Simulation summary

| formula | symmetry | functional | volume [Å³ per atom] | experimental value |
|---|---|---|---|---|
| CoGaSn | No. 216 | DFT-r2SCAN | 16.9 | - |
| orthorhombic ZnSb | No. 61 | r²SCAN+rVV10 | 25.2 | volume 24.41 Å³/atom (diffraction) |
| Sr2Al7Ge | No. 99 | DFT-r2SCAN | 22.0 | - |
| BaSr14Mg | No. 38 | DFT-r2SCAN | 54.6 | - |